[r2SCAN+U] orthorhombic Fe2Sr2O5 (space group Ima2): crystal density = 4.98 g/cm3, decomposition energy ΔEd (compound minus competing phases) = -17 meV per atom
[HSE06] orthorhombic W3Bi4O15 (space group Ima2): calculated band gap = 3.27 eV
[an optimally tuned hybrid (PBE-based)] orthorhombic SnHPO3 (space group Cmce): tuned short-range Hartree–Fock exchange fraction = 48.3 %, ⟨r²⟩ − ⟨r⟩² of the Wannier function used for tuning = 2.49 Å²
[r2SCAN] triclinic ZnAg2Si4H3I3 (space group P-1): average volume per atom = 25.3 Å³ per atom
[r2SCAN] monoclinic LiSbO2 (space group C2/c): crystal density = 4.16 g/cm3, E_coh = 4.13 eV per atom
[r2SCAN+U] Zn15Ni13Co2O30(OH)2 (space group Cm): average volume per atom = 9.4 Å³ per atom
[r2SCAN] rhombohedral Hf3O (space group R-3c), (10-11) surface plane: γ_surf = 2.24 J m⁻²
[a switching path (energies and Berry phases in r2SCAN)] rhombohedral ordered Sr0.25Ca0.75HfO3 (space group R3c): ideal polarisation reversal field = 5.2 MV/cm
[r2SCAN] tetragonal GaW3 (space group P4/nmm): compression modulus = 251 GPa
[r2SCAN] cubic AlNiCu2 (space group F-43m): average volume per atom = 11.7 Å³ per atom
[r2SCAN] orthorhombic Al3CuPN5 (space group C2221): G = 126 GPa, tensile modulus = 317 GPa
[r2SCAN] monoclinic Ta2Al2FeMn3N8 (space group Pc): largest site-resolved magnetic moment = 3.82 μ_B, μ_0M_s = 0.06 T, energy of the lowest non-ferromagnetic order relative to the ferromagnetic state = -192 meV per magnetic atom
[r2SCAN] orthorhombic ScY2O4 (space group Cmc21): magnetic moment = 0.00 μB per atom
[r2SCAN] Si4O7Te (space group P-62c): compression modulus = 17 GPa
[r2SCANh] rhombohedral Bi16Lu15TlO48 (space group R3): magnetic moment = 0.00 μB per atom
[HSE06] CaZnAl2GeTe3 (space group P21): magnetic moment = 0.00 μB per atom
[r2SCAN+rVV10] cubic TaAg3Te2Se2 (space group F-43m): magnetic moment = 0.00 μB per atom
[r2SCAN] rhombohedral Ti2BO (space group R-3m): compression modulus = 222 GPa
[r2SCAN] Ba3BiO5 (space group C2/m): G = 28 GPa, tensile modulus = 76 GPa
[r2SCAN] rhombohedral Ir2Ca3 (space group R-3), (10-10) surface plane: work function Φ = 2.98 eV
[r2SCAN] tetragonal Ni2NaGe2 (space group I4/mmm), (105) surface plane, NM calculation: work function Φ = 3.62 eV
[r2SCAN] cubic FeV3 (space group Fm-3m): largest site-resolved magnetic moment = 1.73 μ_B, μ_0M_s = 0.16 T, magnitude of the spin polarisation P at the Fermi energy = 58 %
[HSE06] half-Heusler SnIrTa: calculated smallest valence-to-conduction band separation at the same k-point = 2.34 eV, calculated band gap with SOC = 1.54 eV [measured: smallest direct gap 2.4 eV (powder, diffuse reflectance), optical gap 2.4 eV (diffuse reflectance)]
[r2SCAN+rVV10] rhombohedral Al2S3 (space group R-3c): magnetic moment = 0.00 μB per atom
[r2SCAN+rVV10] Ta3Ru8Al3Sn2 (space group R-3m): magnetic moment = 0.00 μB per atom
[r2SCAN] monoclinic Al3Ga5GeO14 (space group Cm): crystal density = 5.14 g/cm3, decomposition energy ΔEd (compound minus competing phases) = 7 meV per atom, E_coh = 5.43 eV per atom
[r2SCAN] Na3Ta8N12 (space group C2/m): formation energy per atom = -1.16 eV per atom
[r2SCAN] monoclinic Nb2Nd4Na2K2O13 (space group C2/c): surface oxygen vacancy formation energy = 5.36 eV
[r2SCAN] BiCu6O8 (space group R-3): average volume per atom = 11.2 Å³ per atom
[r2SCAN] tetragonal GaCsTe2 (space group I4/mcm): average volume per atom = 38.0 Å³ per atom [measured: GaCsTe2 (C2/c): volume 38.40 Å³/atom (diffraction)]
[r2SCAN] rhombohedral ordered K1.2Li0.8BaMgH6 (space group R3m): formation energy per atom = -0.46 eV per atom
[vdW-DF-cx] hexagonal ErCl2 (space group P63/mmc) (remark: 4f levels left out): calculated smallest valence-to-conduction band separation at the same k-point = 1.07 eV